DFT results

* VAsBr (Cmmm): HSE03 (remark: doubtful: differences from other cells or methods may come from unequal k-meshes, smearings or other settings) maximum spin magnetic moment on a single atom 2.167 μB
* I2K2Na2O (I4/mmm, No. 139), (001) in-plane biaxial strain of +3.6%: PBEsol length of lattice vector a 5.400 Å, c 15.23 Å, crystallographic density D_x 2.947 g/cm3, average nearest-neighbour interatomic distance 2.590 Å, min. Na–1NN distance 2.199 Å, first-shell Na bond distance (max.) 2.199 Å
* Ti2Zr (P6/mmm, No. 191), (0001) in-plane biaxial strain of +1%: PBE average DOS within approximately ±0.2 eV of the Fermi level 1.084 states/eV per atom, average v_F 2.381 10⁵ m/s
* Al4GaSb5 (Cm, No. 8): PET-OMat-S (machine-learned potential) shear modulus (VRH average) 28.36 GPa, Young's modulus E in the Hill approximation 71.22 GPa
* Al2As3In2Sb (R3m, No. 160): PET-OMat-S (machine-learned potential) elastic stiffness constant C44 22.94 GPa
* AsGa: CHGNet 0.3.0 (machine-learned potential) bulk modulus 11 GPa [experiment: bulk modulus = 75 GPa (cubic)]
* Ga3NPSb (Cm, No. 8): MACE-MPA-0 (machine-learned potential) (remark: without LO-TO splitting) highest phonon wavenumber at q = 0 (without LO–TO splitting) 401 cm^-1
* PtSe2, 2D sheet: r2SCAN ionisation energy 5.96 eV
* Ge3Pd4Si (R3, No. 146): LDA (VWN) density of states at the Fermi level 0.328 states/eV per atom
* NiSbTb4 (P4/mcc, No. 124): PBE (remark: 4f levels left out) calculated lowest unoccupied minus highest occupied band energy on the Brillouin-zone sampling grid (can exceed the band gap, 0 if smaller than 0.1 eV) 0.00 eV
* CrMo2N4W (P-3m1, No. 164): r2SCAN average DOS within approximately ±0.2 eV of the Fermi level 0.449 states/eV per atom
* Cs2I6PbSn (P4/mmm, No. 123): SCAN (remark: doubtful: it includes the strain energy of another functional's geometry) E_f -1.20 eV per atom
* PdSi6Sr2Zn (Cm, No. 8), at 15 GPa: PBE length of lattice vector a 10.37 Å, b 4.196 Å, c 8.310 Å, crystallographic density D_x 5.162 g/cm3, average nearest-neighbour interatomic distance 2.515 Å, min. Si–1NN distance 2.355 Å
* S6W2Zr (P3m1, No. 156): GFN1-xTB (tight binding) average DOS within approximately ±0.2 eV of the Fermi level 0.145 states/eV per atom
* YScTa2O8 (C2): MACE-MPA-0 (machine-learned potential) bulk modulus 156 GPa
* VSnPtSe6 (P3m1), +1.5% uniaxial strain along [11-20]: LDA magnetic moment 0.14 μB/atom
* BaHf2O6Sr (R3m, No. 160): LDA (remark: doubtful) E_f -3.68 eV per atom
* Al3Cu2Rh (Fmm2, No. 42): r2SCAN E_f -0.33 eV per atom
* AgMo4 (Fmmm, No. 69), +3% [010] uniaxial strain, lateral dimensions fixed: PBE average nearest-neighbour interatomic distance 2.710 Å, min. Mo–1NN distance 2.693 Å, first-shell Mo bond distance (max.) 3.353 Å
* theta-Al2O3 (C2/m), +2% biaxial strain in the (001) plane: PBEsol (remark: without LO-TO splitting) highest phonon wavenumber at q = 0 (without LO–TO splitting) 810 cm^-1 [experiment: unstrained Al2O3 (corundum, R-3c): highest zone-centre phonon = 751 cm⁻¹ (ceramic, Raman backscattering)]
* AuHO2, 2D sheet, uniaxial strain ε_xx = +1.5%, x ∥ shortest lattice vector: PET-OMat-S+D3(BJ) (machine-learned potential) strain energy 1.917 meV/atom, in-plane uniaxial stress (+ tensile, − compressive) 1.243 N/m
* CuPt-ordered InGaAs2 (R3m): PBEsol cell volume per atom 26.0 Å3/atom
* AgInO6Si2 (I-42m, No. 121), at 4 GPa: r2SCAN cell volume per atom 9.0 Å3/atom
* B2 AgMg (Pm-3m): PBE (remark: doubtful) cell volume per atom 18.5 Å3/atom [experiment: volume = 16.85 Å³/atom (diffraction)]